compound	space group	case	method	remark	result	measured
CaMg2NAs	P4/mmm, No. 123	-	HSE06	-	theoretical energy band gap 0.61 eV	-
BaSiSe3	C2/m, No. 12	-	r2SCAN+D4	-	enthalpy of formation -1.33 eV per atom	-
Ti2MoAlN2	Imm2	-	HSE06	-	theoretical energy band gap 0.00 eV	-
MgCrO4	I41/amd, No. 141	-	HSE06	-	me* 1.46 mₑ	-
MoGe	P213, No. 198	-	r²SCAN	-	D_calc 9.117 g/cm3; mean nearest-neighbour (NN) spacing 2.488 angstrom; unit-cell parameter a 4.971 angstrom; mean Mo-site bond distance (CN = 13) 2.844 angstrom	-
fluorite-type PtSn2	-	-	r²SCAN	-	average volume per atom 22.8 A^3/atom	volume 22.19 Å³/atom (diffraction)
BaCaS2	R-3m, No. 166	-	LDA	-	enthalpy of formation -2.24 eV per atom	-
Ca3GaN3	P4/mmm, No. 123	-	rev-vdW-DF2	-	bulk elastic modulus 75 GPa	-
IrPtAl2	Fm-3m	-	PBEsol	-	average volume per atom 13.9 A^3/atom	-
TaHfV2N4	Pmm2, No. 25	-	LDA	-	DOS near EF (about ±0.2 eV) 0.514 states/eV per atom	-
ZrSn3S7Se	P3m1, No. 156	applied [11-20]–[1-100] shear of +2.25%	PET-MAD-S 1.6+D3(BJ) (machine-learned potential)	-	lowest zone-center optical phonon frequency (negative if imaginary) 19.27 1/cm	-
zinc-blende ZnSe	-	under uniaxial strain of +3% in the [001] direction, other dimensions fixed	LDA	doubtful	mean clamped-ion dielectric constant 7.617; long-wavelength refractive index n∞ averaged over polarisation directions 2.760	unstrained ZnSe (F-43m): electronic permittivity 5.9, refractive index 2.4462 (polycrystal, at 2000 nm, 293 K)
YGaAl3N5	Imm2	-	r2SCAN+D3(BJ)	-	mean clamped-ion dielectric constant 5.167; long-wavelength refractive index n∞ averaged over polarisation directions 2.273	-
TaNb2Ru3Ni3Cu3	P-1, No. 2	-	SevenNet-0 (machine-learned potential)	doubtful: it relaxed to a cell whose proportions differ from the given one's by over 8%	polycrystalline transverse sound velocity 1.590 km/s; Debye temperature derived from elastic moduli 224.1 K	-
D019 Ni3Sn	-	-	LDA	-	enthalpy of formation -0.15 eV per atom	formation enthalpy -24.6 kcal/mol (MgCd3 type, 298 K)
Mg3VO4	P2/c, No. 13	-	PBEsol+DMFT	-	largest screened d-shell local moment in the paramagnetic phase 2.908 Bohr magnetons; largest instantaneous d-shell magnetic moment 2.983 Bohr magnetons	-
In4BP4Sb	R3m, No. 160	P = 3 GPa	r2SCAN+SOC	-	average volume per atom 23.7 A^3/atom	-
YPb2BiO6	C2/m, No. 12	-	r2SCAN+rVV10	-	enthalpy of formation -1.86 eV per atom	-
PtCuAl4	R-3m, No. 166	-	revTPSS	-	enthalpy of formation -0.44 eV per atom	-
ZnZr2Sn	I4/mmm, No. 139	with the lattice vectors of MgZr2Sn	HSE06	-	DOS near EF (about ±0.2 eV) 0.507 states/eV per atom; average electron speed at the Fermi level 5.358 10⁵ m/s	-
TiV3	P4/mmm	-	PBEsol	-	average volume per atom 13.7 A^3/atom	-
Zr4Fe2Pd2Bi3Sb	C2	on the lattice of Zr4Fe2Ni2Bi3Sb	PET-OMat-S (machine-learned potential)	-	lowest zone-center optical phonon frequency (negative if imaginary) 85.44 1/cm	-
Nb3Au2	I4/mmm	+2.4% biaxial strain in the (001) plane, other dimensions held	r²SCAN	-	lowest zone-center optical phonon frequency (negative if imaginary) 81.43 1/cm	-
Mg3RhAg2	P4/mmm, No. 123	-	PBEsol	-	average volume per atom 16.6 A^3/atom	-
SrIn2O4	Fd-3m, No. 227	-	PBEsol	-	enthalpy of formation -2.00 eV per atom	-
TiTa2Nb3C3	R3, No. 146	-	PBEsol	-	lowest zone-center optical phonon frequency (negative if imaginary) 140.8 1/cm	-
ZrTiTe4	C2/m, No. 12	+2.4% [100] uniaxial strain	LDA	without LO-TO splitting	highest optical phonon frequency at Γ 249 1/cm	-
Li2CaCl2Br2	Cmmm, No. 65	-	LDA	-	theoretical smallest direct gap 4.500 eV	-
TiO2-II	-	applied [001]–[100] shear of +5.4%	r²SCAN	-	theoretical smallest direct gap 3.049 eV	unstrained TiO2 (anatase, I41/amd): smallest direct gap 3.5 eV
TiMo2	Cmcm, No. 63	-	PBEsol	without LO-TO splitting	highest optical phonon frequency at Γ 286 1/cm	-
Ga2Al3O8	C2/m	+2% biaxial strain in the (010) plane, other dimensions held	PBEsol	-	theoretical energy band gap 0.00 eV	-
In4GaP2Sb3	R3m, No. 160	with the lattice vectors of In4GaAs2Sb3	PET-OMat-S (machine-learned potential)	without LO-TO splitting	highest optical phonon frequency at Γ 278 1/cm	-